How well do first-principles methods describe hcp Tm?

Bulk modulus: calculated: BEEF-vdW 47.7 GPa; optB86b-vdW 48.4 GPa; r2SCAN0 49.3 GPa; LDA 50.1 GPa; GGA-PBE 45.5 GPa; LAK 48.3 GPa; GGA-PBEsol 48.4 GPa; revPBE 43 GPa; rVV10 48.2 GPa; RPBE 42.2 GPa; vdW-DF-cx 48.7 GPa; HSE 46.3 GPa; B3LYP 43.9 GPa; r²SCAN 46 GPa | expt.: 44.5 GPa (CRC handbook value); 45.6 GPa (298 K); 44.4 GPa (300 K)